Task: estimate the AM05 result for AsSb3Sc4 [Cmmm].
Answer: volume per atom 23.3 A^3/atom

Task: estimate the B1WC result for GaKSe3 [Cmc21].
Answer: volume per atom 26.5 A^3/atom

Q: What does DFT (PBEsol) give for Na2ZnSiSe4 [I-4]?
A: The volume per atom is 25.1 A^3/atom.

Q: What does mBEEF give for Nb3Ta2V [R-3m]?
A: The volume per atom is 17.2 A^3/atom.

Task: estimate the DFT (PBEsol) result for NiTi2 [I4/mmm] (under biaxial strain of -1.2% in the (001) plane).
Answer: volume per atom 14.0 A^3/atom
As measured, unstrained NiTi2 (Fd-3m) has a volume of 14.94 Å³/atom (diffraction).

Task: estimate the DFT-LDA result for HfPdRhSn [F-43m].
Answer: volume per atom 16.6 A^3/atom

Q: What does DFT (r2SCAN) give for IrCuGa4 [P4/mmm]?
A: The volume per atom is 16.5 A^3/atom.

Q: What does PET-MAD-S 1.6 (machine-learned potential) give for W2N (ditungsten nitride) [P63/mmc]?
A: The volume per atom is 12.1 A^3/atom.

Q: What does DFT (PBEsol) give for CdHfZn4 [P6/mmm]?
A: The volume per atom is 16.3 A^3/atom.

Q: What does DFT (r2SCAN) give for AlW2 [I4/mmm]?
A: The volume per atom is 15.5 A^3/atom.

Q: What does DFT (r2SCAN) give for BaNiO8Si2Sr2 [P-3m1]?
A: The volume per atom is 13.0 A^3/atom.

Task: estimate the Stillinger-Weber (force field) result for Cd3S5Zn2 [R3m].
Answer: volume per atom 22.6 A^3/atom